LaAu3Cu2 (space group P6/mmm)
functional: MACE-MPA-0 (machine-learned potential)
atomic volume: 19.4 Å^3/atom

Hg2ZnSSe2 (space group Imm2)
functional: HISS+SOC
atomic volume: 25.2 Å^3/atom

CrAu3 (space group Pm-3m)
functional: SevenNet-l3i5 (machine-learned potential)
longitudinal acoustic velocity (polycrystalline average): 3.133 km/s
transverse elastic wave velocity in the polycrystal: 1.072 km/s
Debye temperature from elastic wave velocities: 139.6 K

Sr2CuN2 (space group I4/mmm)
functional: DFT (PBEsol)
calculated electronic band gap: 0.00 eV

Hf2TiMnAl3 (space group P6mm), -2% uniaxial strain along [11-20]
functional: PBEsol+SOC
net magnetization: 0.24 Bohr magnetons per atom

Mg6SeTe5 (space group R3), +3% biaxial strain in the (10-10) plane, other dimensions held
functional: r2SCAN meta-GGA
remark: without LO-TO splitting
highest-frequency Γ mode without LO–TO splitting: 258 cm^-1

Cd3Hg2SeTe4 (space group R3m), -2.4% biaxial strain in the (10-10) plane, other dimensions held
functional: r2SCAN meta-GGA
average nearest-neighbor distance ⟨dNN⟩: 2.746 Å
d_min(Cd–first shell): 2.688 Å
longest center-to-vertex distance in the Cd coordination polyhedron: 2.804 Å

WHfMo2S8 (space group P-6m2)
functional: DFT-LDA
atomic volume: 17.8 Å^3/atom

Li2HfWO6 (space group R-3)
functional: r2SCAN meta-GGA
E_f: -2.79 eV/atom

LaPbO2Br (space group I4mm)
functional: DFT-LDA
calculated electronic band gap: 2.78 eV

NbSiSb (space group P4/nmm)
functional: r2SCAN meta-GGA
atomic volume: 18.3 Å^3/atom

IrGa (space group P63/mmc)
functional: r2SCAN meta-GGA
atomic volume: 15.9 Å^3/atom
observed: IrGa (Pm-3m): volume = 13.55 Å³/atom (diffraction)

Mg2Cd2Hg2TeS5 (space group C2)
functional: HSE06 hybrid DFT
atomic volume: 26.2 Å^3/atom

NaAlHfO4 (space group I-4)
functional: HSE06 hybrid DFT
remark: doubtful
harmonic mean of the directional hole effective masses: 3.630 m0

RbKTe5 (space group Cm)
functional: DFT (PBEsol)
crystallographic density Dx: 4.905 g cm⁻³
average nearest-neighbor distance ⟨dNN⟩: 3.095 Å
unit-cell edge length a: 11.20 Å
lattice constant b: 9.005 Å
unit cell dimension c: 5.794 Å
interaxial angle β in the conventional cell: 117.9 degrees

NiZnGe (space group P4/nmm)
functional: HSE06 hybrid DFT
calculated electronic band gap: 0.00 eV